{"compound": "cubic ZrPdNiGa", "space_group": "F-43m, No. 216", "method": "DFT (PBEsol)", "formation energy from the elements [eV/atom]": -0.6}
{"compound": "orthorhombic Cd6SeTe5", "space_group": "Pmm2, No. 25", "method": "Stillinger-Weber (force field)", "volume [Å³/atom]": 33}
{"compound": "Ga6P3SbAs2", "space_group": "Cm", "method": "GFN1-xTB (tight binding)", "Hill shear modulus [GPa]": 32.60, "E_Hill [GPa]": 83.31, "largest normal-mode wavenumber at the simulation cell's Brillouin-zone center [cm^-1]": 320.5, "polycrystalline Poisson's ratio ν (Hill average)": 0.278, "Vickers hardness (empirical model) [GPa]": 4.923, "longitudinal wave speed cL in a polycrystal [km s⁻¹]": 4.836}
{"compound": "trigonal BaV2PdO8", "space_group": "P-3, No. 147", "system": "under biaxial strain of -2% in the (11-20) plane", "method": "vdW-DF2", "volume [Å³/atom]": 15}
{"compound": "tetragonal TiRuRh2", "space_group": "P4/mmm, No. 123", "method": "MACE-MPA-0 (machine-learned potential)", "volume [Å³/atom]": 14}
{"compound": "Fe4Pd6ZnAg", "space_group": "I4/mmm", "method": "HSE06 hybrid DFT", "remark": "doubtful: the cell isn't fully relaxed", "volume [Å³/atom]": 15}
{"compound": "monoclinic ordered NbGe0.75Sn0.25", "space_group": "Pm, No. 6", "method": "r2SCAN meta-GGA", "volume [Å³/atom]": 19}
{"compound": "tetragonal titanium dioxide (TiO2)", "space_group": "I4/mmm, No. 139", "method": "DD-PBE0", "computed minimum direct band gap [eV]": 6.714, "experiment": "TiO2 (anatase, I41/amd): smallest direct gap = 3.5 eV"}
{"compound": "SrTiIrIn", "space_group": "F-43m", "method": "DFT (PBEsol)", "mh* (harmonic average over directions) [m_e]": 0.446}
{"compound": "LaAlTe2", "space_group": "Pm", "system": "-3.6% uniaxial strain along [001], other dimensions held", "method": "r2SCAN meta-GGA", "remark": "without LO-TO splitting", "highest Γ-point phonon frequency [cm^-1]": 297}
{"compound": "MgCdZnTe3", "space_group": "Cm", "method": "PET-OMAD-S (machine-learned potential)", "volume [Å³/atom]": 32}
{"compound": "cubic cadmium oxide (CdO)", "space_group": "Pm-3n, No. 223", "method": "PET-OMAD-S (machine-learned potential)", "Hill shear modulus [GPa]": 11.87, "E_Hill [GPa]": 34.02, "elastic modulus C11 [GPa]": 115.3, "elastic modulus C12 [GPa]": 68.27, "elastic modulus C44 [GPa]": 7.23, "polycrystalline Poisson's ratio ν (Hill average)": 0.432}
{"compound": "orthorhombic Co4ZrTaSi4", "space_group": "Cmmm, No. 65", "system": "under biaxial strain of -1.6% in the (001) plane", "method": "DFT (PBEsol)", "mean density of states in a window of roughly ±0.2 eV centred on EF [states/eV per atom]": 0.470, "energy difference ΔE with respect to the unstrained lattice [meV per atom]": 9.789, "average in-plane stress (σxx + σyy)/2 (tensile > 0) [GPa]": -7.858}
{"compound": "Zn6S3Se2Te", "space_group": "P3m1", "method": "MACE-MPA-0 (machine-learned potential)", "remark": "without LO-TO splitting", "highest Γ-point phonon frequency [cm^-1]": 299}
{"compound": "orthorhombic BaYCuSe3", "space_group": "Cmcm, No. 63", "method": "DFT (PBEsol)", "volume [Å³/atom]": 25}
{"compound": "triclinic SiGeN2O", "space_group": "P1, No. 1", "system": "under biaxial strain of +1.5% in the (001) plane", "method": "HSE06 hybrid DFT", "remark": "without LO-TO splitting", "highest Γ-point phonon frequency [cm^-1]": 965}
{"compound": "monoclinic K2ThSnSe4", "space_group": "P2/m, No. 10", "method": "DFT (PBEsol)", "Debye temperature ΘD from the average sound velocity [K]": 209.8}
{"compound": "rhombohedral Na2SrPbI6", "space_group": "R3, No. 146", "method": "DFT (PBEsol)", "volume [Å³/atom]": 41}
{"compound": "triclinic CuAgZnSiSTe3", "space_group": "P1, No. 1", "system": "under biaxial strain of +0.8% in the (001) plane", "method": "DFT (PBEsol)", "volume [Å³/atom]": 25}
{"compound": "trigonal ordered Mg0.5Hg0.5S", "space_group": "P3m1, No. 156", "system": "+2.25% [1-100] uniaxial strain", "method": "r2SCAN meta-GGA", "min. optical phonon freq. at Γ (imag. as negative) [cm^-1]": 21.38}
{"compound": "3R-tungsten disulfide", "method": "optB88-vdW", "volume [Å³/atom]": 18, "experiment": "volume = 17.74 Å³/atom (diffraction)"}
{"compound": "tetragonal Li2LaInO4", "space_group": "I-42m, No. 121", "method": "GAM", "elastic modulus C13 [GPa]": 44.81, "elastic modulus C33 [GPa]": 59.79, "elastic modulus C44 [GPa]": 29.77, "polycrystalline Poisson's ratio ν (Hill average)": 0.311, "longitudinal wave speed cL in a polycrystal [km s⁻¹]": 4.598, "polycrystalline transverse sound velocity [km s⁻¹]": 2.409}
{"compound": "tetragonal YSbO2F2", "space_group": "P-4m2, No. 115", "method": "mBJ", "mh* (harmonic average over directions) [m_e]": 1.394, "median of the optical transition energies [eV]": 7.630}
{"compound": "cubic MgZrIrIn", "space_group": "F-43m, No. 216", "method": "DFT-LDA", "volume [Å³/atom]": 17}
{"compound": "tetragonal HfScCu", "space_group": "I4mm, No. 107", "method": "MS2", "remark": "doubtful: it includes the strain energy of another functional's geometry", "formation energy from the elements [eV/atom]": -0.1}
{"compound": "orthorhombic Rb4Au4Se2TeS", "space_group": "Imm2, No. 44", "system": "external pressure of 6 GPa", "method": "HSE06 hybrid DFT", "computed band gap Eg [eV]": 2.4}
{"compound": "orthorhombic indium oxide (In2O3)", "space_group": "Pnnm, No. 58", "method": "HSE06 hybrid DFT", "volume [Å³/atom]": 18, "experiment": "In2O3 (R-3c): volume = 12.61 Å³/atom (diffraction)"}
{"compound": "zinc-blende gallium phosphide", "space_group": "F-43m, No. 216", "method": "DFT (PBEsol)", "remark": "without LO-TO splitting", "highest Γ-point phonon frequency [cm^-1]": 357, "experiment": "highest zone-centre phonon = 364.8 cm⁻¹ (far-infrared ellipsometry)"}
{"compound": "AlBN2", "space_group": "P-4m2", "system": "at 4 GPa", "method": "r2SCAN meta-GGA", "lattice parameter a [angstrom]": 2.783, "cell parameter along the c axis [angstrom]": 8.167, "ρ_calc [g/cm3]": 3.454, "average nearest-neighbor distance [angstrom]": 1.705, "shortest Al–neighbor distance in the first coordination shell [angstrom]": 1.821, "maximum distance from Al to its first-shell neighbors [angstrom]": 1.828}
{"compound": "Sc2RuIr", "space_group": "P4/mmm", "method": "revTPSS", "mean density of states in a window of roughly ±0.4 eV centred on EF [states/eV per atom]": 0.517}
{"compound": "B2 RuAl", "space_group": "Pm-3m", "system": "-3% uniaxial strain along [111]", "method": "DFT (PBEsol)", "min. optical phonon freq. at Γ (imag. as negative) [cm^-1]": 312.7, "300 K lattice-scattering resistivity in the basal plane [μΩ·cm]": 6.591, "phonon resistivity ρph parallel to c at T = 300 K [μΩ·cm]": 6.226, "electron-phonon interaction constant lambda": 0.359, "mean free path le of conduction electrons at 300 K [nm]": 9.111, "experiment": "unstrained RuAl (Pm-3m): resistivity = 14.3 μΩ cm (polycrystal, 300 K, van der Pauw)"}
{"compound": "hexagonal tantalum tetraboride (TaB4)", "space_group": "P63/mmc, No. 194", "method": "TM", "volume [Å³/atom]": 9}